Calculated properties

| compound | space group | case | method | remark | result | observed |
|---|---|---|---|---|---|---|
| Nb | Fddd | at 6 GPa | HSE06 hybrid DFT | - | atomic volume 18 Å^3/atom | Nb (Im-3m) at ambient pressure: volume 18.07 Å³/atom (diffraction) |
| CaAg3Ga2 | Cmmm | - | MS2 | - | density of states N(E) averaged over approximately EF ± 0.2 eV 0.336 states/eV per atom | - |
| tetragonal TaAgAl2 | P4/mmm | - | DFT (PBEsol) | - | elastic stiffness coefficient c13 101.7 GPa; elastic stiffness coefficient c33 165.3 GPa; elastic stiffness coefficient c44 58.79 GPa; Drude ħω_p (rms average over x, y and z) 4.333 eV; unscreened plasma energy in the basal plane 4.425 eV; directionally averaged resistivity–mean free path product 17.07 10⁻¹⁶ Ω m² | - |
| tetragonal ordered KLiS0.5Te0.5 | P4mm | - | HSEsol+SOC | - | maximum zone-centre vibrational frequency of the computational cell 409.8 cm^-1 | - |
| cubic Laves phase LuIr2 | - | - | SevenNet-l3i5 (machine-learned potential) | - | atomic volume 18 Å^3/atom | volume 17.18 Å³/atom (diffraction) |
| tetragonal NbPt | P4/mmm | on the lattice of NbRh | DFT-LDA | - | density of states N(E) averaged over approximately EF ± 0.2 eV 0.669 states/eV per atom; mean Fermi speed 6.128 10⁵ m/s | - |
| YAgSeS | P3m1 | 1 + 1 superlattice | DFT (PBEsol) | - | elastic stiffness coefficient c33 104.9 GPa; elastic stiffness coefficient c44 8.34 GPa; maximum zone-centre vibrational frequency of the computational cell 232.5 cm^-1; Poisson's ratio (Voigt–Reuss–Hill average) 0.377; longitudinal wave velocity of the polycrystalline aggregate 4.098 km s⁻¹; vt (polycrystal) 1.823 km s⁻¹ | - |
| triclinic Cu2CdSiS2TeSe | P1 | - | HSE06 hybrid DFT | - | atomic volume 22 Å^3/atom | - |
| hexagonal TiSe | P-6m2 | - | HSE06 hybrid DFT | - | lowest zone-center optical phonon frequency (negative if imaginary) 266.1 cm^-1 | - |
| chalcostibite CuSbS2 | - | -1.6% uniaxial strain along [010] | r2SCAN meta-GGA | - | lowest zone-center optical phonon frequency (negative if imaginary) 36.12 cm^-1 | - |
| orthorhombic Na2SiP2 | Ibam | - | DFT (PBEsol) | - | lowest zone-center optical phonon frequency (negative if imaginary) 71.80 cm^-1 | - |
| orthorhombic Ti5Mo3 | Pmm2 | - | PET-OMat-S (machine-learned potential) | - | Voigt–Reuss–Hill shear modulus 28.50 GPa; VRH Young's modulus 79.89 GPa; Poisson's ratio (Voigt–Reuss–Hill average) 0.402; longitudinal wave velocity of the polycrystalline aggregate 5.106 km s⁻¹; vt (polycrystal) 2.070 km s⁻¹; θD^el 274.4 K | - |
| tetragonal Sr2ScO3Cl | P4/nmm | +1.5% uniaxial strain along [110] | r2SCAN meta-GGA | - | atomic volume 17 Å^3/atom | - |
| cubic LiCu3 | Pm-3m | - | DFT-LDA | doubtful | mean Fermi speed 7.538 10⁵ m/s | - |
| ScCo2Sn | Fm-3m | - | DFT-LDA | - | density of states N(E) averaged over approximately EF ± 0.2 eV 0.495 states/eV per atom; mean Fermi speed 3.419 10⁵ m/s; spin polarization near EF 49.94 %; maximum site-projected spin moment 0.589 Bohr magnetons | ordered moment 0.55 μB (for Co, magnetization at 5 K) |
| fcc Cu | - | +1% uniaxial strain along [110] | HISS | - | theoretical band gap 0.0 eV | unstrained Cu (Fm-3m): band gap 0 eV (a metal, no gap) |